First-principles data

orthorhombic Lu3InO6 (space group #36) was studied in hybrid DFT (HSE06), where its theoretical smallest valence-to-conduction band separation at the same k-point equals 3.76 eV.

MnPtAs (space group F-43m) was studied in DFT (r2SCAN), where its crystallographic density Dx equals 10.04 g/cm³, its decomposition energy (negative if stable) equals 130 meV/atom, its crystal binding energy relative to isolated atoms equals 4.43 eV/atom and its N(EF) equals 0.29 per eV per atom.

tetragonal NdMg2Si2 (space group #123) was studied in DFT (r2SCAN), where its formation energy per atom equals -0.49 eV/atom.

Na2P3 (space group Fmmm) was studied in DFT (r2SCAN), where its formation energy per atom equals -0.43 eV/atom.

cubic PaTc3C (space group #221) was studied in DFT (r2SCAN), where its formation energy per atom equals -0.32 eV/atom.

antiperovskite Ca3SnO (space group #221) was studied in DFT-PBE, where its magnetization M equals 0.00 Bohr magnetons per atom.

Within DFT (r2SCAN), tetragonal Th2OsN4 (space group #139) is found to have a formation energy per atom of -1.21 eV/atom.

Within r2SCAN+rVV10, tetragonal Rb2In3 (space group #139) is found to have a crystallographic density Dx of 4.62 g/cm³, a decomposition energy (negative if stable) of -18 meV/atom and a crystal binding energy relative to isolated atoms of 2.18 eV/atom.

Within r2SCAN+U, tetragonal Fe2OF4 (space group #139) is found to have a theoretical smallest valence-to-conduction band separation at the same k-point of 3.99 eV.

Within DFT (r2SCAN), cubic LiCo2Ge (space group #225) is found to have a formation energy per atom of -0.07 eV/atom.

CoF (space group Fm-3m) was studied in r2SCAN+U, where its formation energy per atom equals -1.02 eV/atom.

cubic MgCu4In (space group #216) was studied in DFT-PBE, where its crystallographic density Dx equals 7.36 g/cm³, its decomposition energy (negative if stable) equals -34 meV/atom, its crystal binding energy relative to isolated atoms equals 3.10 eV/atom and its N(EF) equals 0.46 per eV per atom.

AgAuI2 (space group I-42d) was studied in r2SCAN+rVV10, where its formation energy per atom equals -0.04 eV/atom.

tetragonal YBeSi (space group #119) was studied in DFT (r2SCAN), where its formation energy per atom equals -0.61 eV/atom.

Within r2SCAN+U+rVV10, NiInCl3 (space group Pnma) is found to have a magnetization M of 0.00 Bohr magnetons per atom.

rhombohedral Mg3SeO6 (space group #148) was studied in diffusion Monte Carlo on cohesion (with LDA's fixed nodes, against r2SCAN), where its cohesive energy correction ΔE_coh from diffusion quantum Monte Carlo equals -0.12 eV/atom.

Within DD-r2SCANH with spin-orbit coupling, tetragonal Cu2ZnCl4 (space group #121) is found to have a difference between the lowest direct and fundamental band gaps (E_dir − Eg) in DD-r2SCANH of 0.00 eV.

Within hybrid DFT (HSE06), cubic Na2BeF4 (space group #227) is found to have a theoretical smallest valence-to-conduction band separation at the same k-point of 9.46 eV.

Within r2SCAN+rVV10, tetragonal MnHf2Te2 (space group #139) is found to have a maximum local moment m_max of 3.79 μB, a magnetisation μ0M of 0.00 T, a modulus of the electron spin polarization P(EF) of 0.0 % and a lowest energy among non-FM spin configurations, referenced to FM of -7 meV per magnetic atom.

Within DFT (r2SCAN), FeB-type HfSi (space group #62) is found to have a formation energy per atom of -0.86 eV/atom. In the lab, it shows a formation enthalpy of -142.26 kJ/mol.

orthorhombic V3B4 (space group #71) was studied in DFT-PBE, where its atomic volume equals 8.5 Å³ per atom. In experiments on V3B4 (Immm), the volume is 8.62 Å³/atom (295 K, diffraction).

Within a constant relaxation time in r2SCAN, tetragonal CsRb4AuSn4 (space group #82) (temperature: 300, doping: 20) is found to have a constant-relaxation-time thermoelectric power for 10²⁰ electrons/cm³ at 300 K of -192 μV K⁻¹ and a Seebeck coefficient at 300 K and a hole concentration of 10²⁰ cm⁻³ in the constant relaxation time approximation of 263 μV K⁻¹.

LiCrV6O8 (space group P2/m) was studied in r2SCAN+U, where its maximum local moment m_max equals 2.43 μB, its magnetisation μ0M equals 0.23 T and its lowest energy among non-FM spin configurations, referenced to FM equals -362 meV per magnetic atom.

Within DFT (r2SCAN), CsKFe4O7 (space group P63mc) is found to have a formation energy per atom of -1.71 eV/atom.